zinc blende gallium nitride (F-43m) by optB88-vdW -> theoretical minimum direct energy gap 1.703 eV [experimental value: band gap 3.27 eV (zincblende, direct)]
lutetium tantalate (LuTaO4) (Cmcm), at the lattice parameters of LuVO4 by HSE06 -> theoretical minimum direct energy gap 5.863 eV
rock-salt ZnO (Fm-3m), +5.4% shear strain between [110] and [001] by r2SCAN -> theoretical minimum direct energy gap 2.683 eV [experimental value: unstrained ZnO (wurtzite, P63mc): band gap 3.44 eV (single crystal, 10 K, photoluminescence)]
TlRbCs2Cl4 (I4/mmm), +2% strain along the [001] axis, no transverse cell relaxation by HSE06 -> theoretical minimum direct energy gap 4.991 eV, E_strain 1.431 meV/atom, uniaxial stress (tension positive) 0.543 GPa
Cd3Zn3S2Se4 (P3m1), +1.6% uniaxial strain along [1-100], other dimensions held by optB86b-vdW+U -> theoretical minimum direct energy gap 0.745 eV
Ga2Ag2GeO6 (C2/m), at a pressure of 6 GPa by OFR2 -> theoretical minimum direct energy gap 1.169 eV
K2CdTiO4 (I-4) by DD-r2SCANH -> theoretical minimum direct energy gap 6.571 eV
ScInGa2N4 (I-4) by evGW0@r2SCAN -> theoretical minimum direct energy gap 3.084 eV
silver gallium sulfide (AgGaS2) (I-42d), at the lattice parameters of AgInS2 by HSE06 -> theoretical minimum direct energy gap 1.884 eV [experimental value: unstrained AgGaS2 (chalcopyrite, I-42d): band gap 2.55 eV]
MgSO4 (Cmcm) by PBEsol -> theoretical minimum direct energy gap 5.673 eV
AgNaO2 (C2/c) by r2SCAN -> theoretical minimum direct energy gap 1.877 eV
InSb3SeTe5 (R3m), at the lattice parameters of BiSb3SeTe5 by HSE06+D3(BJ) -> theoretical minimum direct energy gap 0.579 eV